Al4TeSeS2 (P3m1, trigonal), (0001) plane strained biaxially by +0.5% by SevenNet-l3i5+D3(BJ) (machine-learned potential) (remark: without LO-TO splitting) → top zone-centre optical mode 518 cm-1
trigonal Te (P3121) by PBEsol (remark: without LO-TO splitting) → top zone-centre optical mode 126 cm-1 [experiment: highest zone-centre phonon 142 cm⁻¹ (crystalline tellurium, Raman scattering)]
MgCdTe2 (P3m1, trigonal), +1.6% equibiaxial strain in (0001), other strain components zero by PBEsol (remark: without LO-TO splitting) → top zone-centre optical mode 234 cm-1
lithium thiophosphate (Li3PS4) (I-42m, tetragonal), under an applied pressure of 2.5 GPa by r2SCAN (remark: without LO-TO splitting) → top zone-centre optical mode 548 cm-1
β-tin nitride by MACE-MPA-0 (machine-learned potential) (remark: without LO-TO splitting) → top zone-centre optical mode 705 cm-1
TaScSr2O6 (R-3, rhombohedral) by PBEsol (remark: without LO-TO splitting) → top zone-centre optical mode 828 cm-1
zincblende cadmium telluride by LDA (remark: without LO-TO splitting) → top zone-centre optical mode 151 cm-1 [experiment: highest zone-centre phonon 141 cm⁻¹ (Raman scattering)]
Ge2SSe, isolated sheet, +1.5% in-plane biaxial strain by PBE (remark: without LO-TO splitting) → top zone-centre optical mode 307 cm-1